{"compound": "K2NaMoF6", "space_group": "Fm-3m, No. 225", "method": "GGA-PBE", "V/N [Å^3/atom]": 16, "measured": "volume 15.36 Å³/atom (diffraction)"}